Simulation summary

According to r2SCAN meta-GGA, rhombohedral Au₂CuZn₄ (space group #166) has a cell volume per atom of 15.8 Å^3/atom.
According to HSE06 hybrid DFT, Ti3NiRh2 (space group P4/mmm) has a cell volume per atom of 14.2 Å^3/atom.
At the r2SCAN meta-GGA level, tetragonal Ta₃Cr (space group #123) (remark: doubtful: a missing or small moment may come from starting with too little spin, or none) shows a cell volume per atom of 16.5 Å^3/atom.
At the r²SCAN+rVV10 level, rhombohedral AuInS₂ (space group #166) shows a cell volume per atom of 23.5 Å^3/atom.
According to r²SCAN+SOC, BaLa2Zn2 (space group Cmmm) has a cell volume per atom of 33.4 Å^3/atom.
In the lab, unstrained Mg2V2O7 (P-1) shows a volume of 12.13 Å³/atom (diffraction). According to r2SCAN meta-GGA, β-Mg₂V₂O₇ (-3% biaxial strain in the (010) plane) has a cell volume per atom of 11.6 Å^3/atom.
According to HSE06 hybrid DFT, cubic MgZrIrTl (space group #216) has a cell volume per atom of 18.1 Å^3/atom.
At the r2SCAN meta-GGA level, rhombohedral Cs₂RbRhF₆ (space group #148) shows a cell volume per atom of 19.8 Å^3/atom.
At the vdW-DF2 level, rhombohedral Nb₂GaC (space group #160) shows a cell volume per atom of 15.4 Å^3/atom.
According to PET-OMAD-S (machine-learned potential), rhombohedral Hf₂V₃Pt (space group #166) (+1.5% uniaxial strain along [0001]) has a cell volume per atom of 16.0 Å^3/atom.
At the rVV10 level, monoclinic Mo₃S₃Se₂Te (space group #8) (-0.75% biaxial strain in the (001) plane) shows a cell volume per atom of 20.6 Å^3/atom.
As measured, PtGe (Pnma) has a volume of 16.08 Å³/atom (diffraction). At the DFT-LDA level, PtGe (space group P213) shows a cell volume per atom of 15.7 Å^3/atom.
According to r2SCAN meta-GGA, tetragonal ScZnIn₂ (space group #123) has a cell volume per atom of 20.2 Å^3/atom.
According to r²SCAN+D3(BJ), orthorhombic LaBrI₂ (space group #63) (-3% biaxial strain in the (010) plane) has a cell volume per atom of 35.8 Å^3/atom.
According to DFT (PBEsol), rhombohedral GaAlN₂ (space group #166) (at 12 GPa) has a cell volume per atom of 8.5 Å^3/atom.
At the r²SCAN+D3(BJ) level, monoclinic As₂SeSCl₂ (space group #6) shows a cell volume per atom of 24.0 Å^3/atom.
According to TM, tetragonal MgHgSe₂ (space group #115) has a cell volume per atom of 27.5 Å^3/atom.
At the HSE06 hybrid DFT level, In2B5N6P (space group R3m) shows a cell volume per atom of 9.2 Å^3/atom.
At the r²SCAN+D4 level, tetragonal LaLuCu₂O₂Se₂ (space group #99) (-1.6% uniaxial strain along [100]) shows a cell volume per atom of 16.6 Å^3/atom.
At the PET-OMat-S (machine-learned potential) level, orthorhombic Cd₅Hg₂S₆Se (space group #44) shows a cell volume per atom of 26.9 Å^3/atom.
At the HSE06 hybrid DFT level, tetragonal Ir₂ZnGa (space group #123) shows a cell volume per atom of 13.6 Å^3/atom.
According to HSE06 hybrid DFT, tetragonal AuAl₄Si (space group #123) has a cell volume per atom of 18.1 Å^3/atom.
When PdCu (Pm-3m) is measured, the volume is 13.34 Å³/atom (diffraction). At the r2SCAN meta-GGA level, B2 PdCu (space group #221) shows a cell volume per atom of 13.2 Å^3/atom.
At the HSE06 hybrid DFT level, monoclinic SrAuO₂ (space group #12) shows a cell volume per atom of 15.9 Å^3/atom.
At the SevenNet-l3i5 (machine-learned potential) level, LaYLuAlO6 (space group R3) shows a cell volume per atom of 12.7 Å^3/atom.
At the DFT (PBEsol) level, tetragonal BaLa₂Cu (space group #99) shows a cell volume per atom of 31.9 Å^3/atom.
According to DFT (PBEsol), monoclinic In₂Ga₂SeS₃ (space group #6) has a cell volume per atom of 27.7 Å^3/atom.
According to PBEsol+D3, rhombohedral In₂PAs (space group #160) (+2% biaxial strain in the (0001) plane) has a cell volume per atom of 27.5 Å^3/atom.
According to DFT (PBEsol), monoclinic K₃Ag₂AuCl₆ (space group #12) has a cell volume per atom of 37.1 Å^3/atom.
At the r²SCAN+rVV10 level, orthorhombic CuSi (space group #71) shows a cell volume per atom of 13.7 Å^3/atom.
In the lab, unstrained K3AlP2 (P-1) shows a volume of 29.67 Å³/atom (diffraction). At the r2SCAN meta-GGA level, orthorhombic K₃AlP₂ (space group #72) (+2.4% biaxial strain in the (001) plane) shows a cell volume per atom of 30.0 Å^3/atom.
According to r2SCAN meta-GGA, orthorhombic GeSiO₄ (space group #17) has a cell volume per atom of 15.3 Å^3/atom.